Calculated properties

Within GGA-PBEsol, LuScPCl (space group R3m, no. 160) is found to have a density of 6.027 g/cm³, a mean distance to the nearest neighbour of 2.623 Å, a lattice constant a of 3.811 Å, a lattice constant c of 18.81 Å and a mean distance from the Sc site to its 6 nearest neighbours of 2.697 Å.
Within r²SCAN, AlTaO4 (space group P-4m2) (at 4 GPa) (remark: doubtful) is found to have a mean electron effective mass of 0.87 electron masses.
Within GGA-PBEsol, CoSb2 (space group Pa-3, no. 205) is found to have a density of 8.543 g/cm³, a mean distance to the nearest neighbour of 2.542 Å, a lattice constant a of 6.172 Å and a shortest distance from Co to another atom of 2.542 Å. As measured, CoSb2 (P21/c) has a density of 8.34 g/cm³ (300 K).
Within LDA, simple cubic Sb is found to have a mean Fermi velocity of 15.95 10⁵ m/s.
ScGaAs2 (space group P3m1, no. 156) (at 4 gigapascals) was studied in GW (G0W0@PBEsol), where its computed band gap equals 1.6 eV.
Sn2GeSiTe8 (space group Pmmm) was studied in GGA-PBEsol, where its volume equals 33 Å³ per atom.
Within optB88-vdW, bcc Nb is found to have an elastic constant C44 of 5.88 GPa, a Poisson's ratio (Hill average) of 0.453, a longitudinal speed of sound in a polycrystal of 4.790 km/s, a transverse speed of sound in a polycrystal of 1.405 km/s and an elastic Debye temperature of 181.4 K. Experiment gives it a C44 of 28.7 GPa (single crystal, 300 K), a Poisson's ratio of 0.38 (annealed), a longitudinal speed of sound of 5.03 km/s (ultrasonic), a transverse speed of sound of 2.1 km/s (polycrystal, 293 K) and a Debye temperature of 277 K (from elastic constants, T to 0 K).
Within GGA-PBE, Zn3Al2Ge3N8 (space group Cmm2, no. 35) (biaxial ε_∥ = +0.75%, (001) plane) is found to have a density of states within about 0.4 eV of the Fermi level of 0.024 states/eV per atom.
MgGe2SiO5 (space group P3m1, no. 156) was studied in HSEsol (remark: doubtful: the step to a band edge, which was taken from another method's bands, may not hold here), where its computed band gap equals 1.0 eV.
Within GGA-PBEsol, ordered Ga0.5Al0.5P (space group P3m1, no. 156) is found to have a density of 3.247 g/cm³, a mean distance to the nearest neighbour of 2.359 Å, a lattice constant a of 3.847 Å, a lattice constant c of 6.332 Å and a mean distance from the P site to its 4 nearest neighbours of 2.362 Å.
CsCdI3 (space group Pm-3m, no. 221) was studied in GGA-PBEsol, where its lowest optical phonon at the zone centre (negative if imaginary) equals 10.95 cm⁻¹.
InGaO3 (space group R32, no. 155) was studied in GGA-PBE (remark: doubtful: it includes the strain energy of another functional's geometry), where its formation energy equals -1.6 eV per atom.
Within GGA-PBEsol, cristobalite-type BAsO4 (space group I-4) (-3% biaxial strain in the (001) plane) is found to have a lattice constant a of 4.387 Å, a lattice constant c of 6.989 Å, a density of 3.698 g/cm³, a mean distance to the nearest neighbour of 1.513 Å, a shortest distance from B to its first shell of neighbours of 1.472 Å and a longest distance from B to its first shell of neighbours of 1.472 Å. When unstrained BAsO4 (tetragonal, I-4) is measured, a = 4.459, c = 6.796 Å and the density is 3.64 g/cm³ (298 K).
Within GGA-PBE, cubic perovskite CsCdF3 (space group Pm-3m) is found to have a volume of 19 Å³ per atom.
A two-dimensional crystal of WMoS3Se (-1.6% in-plane uniaxial strain perpendicular to the shortest lattice vector) was studied in GFN1-xTB (tight binding), where its mean electron effective mass equals 0.57 electron masses.
FePtNi2 (space group Pmm2, no. 25) (biaxial ε_∥ = -3%, (001) plane) was studied in GGA-PBE (remark: doubtful), where its energy relative to the unstrained cell equals 21.34 meV/atom.
TaSi4C3Ge2 (space group P3m1, no. 156) was studied in r²SCAN, where its density of states within about 0.2 eV of the Fermi level equals 0.275 states/eV per atom.
Within GGA-PBEsol, CdHg2Te3 (space group C2, no. 5) (uniaxially strained by +1.5% along [100], zero transverse strain) is found to have a hole mass (harmonic mean over directions) of 0.524 m_e, an energy relative to the unstrained cell of 1.046 meV/atom and a uniaxial stress, positive in tension of 0.720 GPa.
Within GGA-PBE, PbIn2O4 (space group Cc) (remark: doubtful) is found to have a mean electron effective mass of 0.95 electron masses.
PtCoGeSi (space group Pmn21, no. 31) was studied in MACE-MPA-0 (machine-learned potential), where its lowest optical phonon at the zone centre (negative if imaginary) equals 70.17 cm⁻¹.
Within LDA, cubic In2Ge2O7 (biaxial ε_∥ = -1%, (001) plane) is found to have a mean electron effective mass of 0.22 electron masses.
PbTe2O5 (space group P21/c, no. 14) was studied in GGA-PBEsol, where its volume equals 18 Å³ per atom.
beta′-AgZn (space group Pm-3m, no. 221) was studied in GGA-PBE, where its density of states within about 0.2 eV of the Fermi level equals 0.252 states/eV per atom and its mean Fermi velocity equals 13.92 10⁵ m/s.
Within GGA-PBE, Na (space group Im-3m) (at 2 GPa) (remark: doubtful) is found to have a volume of 31 Å³ per atom. In the lab, Na (Im-3m) at ambient pressure shows a volume of 37.98 Å³/atom (78 K, diffraction).
SnSiO4 (space group Cmmm) (-1.6% biaxial strain in the (100) plane) was studied in GGA-PBE, where its volume equals 10 Å³ per atom.
Within GGA-PBEsol, Y2InN3 (space group P-3m1, no. 164) is found to have a volume of 14 Å³ per atom.
Within GGA-PBEsol, LiCoNbO4 (space group P4322, no. 95) is found to have a formation energy of -2.0 eV per atom.
Within MACE-MPA-0 (machine-learned potential), LiBiZr2O6 (space group C2/m, no. 12) is found to have a lowest optical phonon at the zone centre (negative if imaginary) of -104.2 cm⁻¹.
HfZrGe2S8 (space group P2, no. 3) was studied in MS2, where its computed smallest direct gap equals 1.594 eV.
SnSi2O6 (space group C2, no. 5) was studied in HSE, where its computed band gap equals 5.2 eV.
TaWCo6 (space group Fm-3m, no. 225) was studied in LDA, where its formation energy equals -0.3 eV per atom.
Within SevenNet-l3i5 (machine-learned potential), ThO2 (space group I41/amd, no. 141) is found to have a formation energy of -3.7 eV per atom. Experimentally, ThO2 (fluorite, Fm-3m) has a formation enthalpy of -1226.4 kJ/mol (298 K, combustion calorimetry).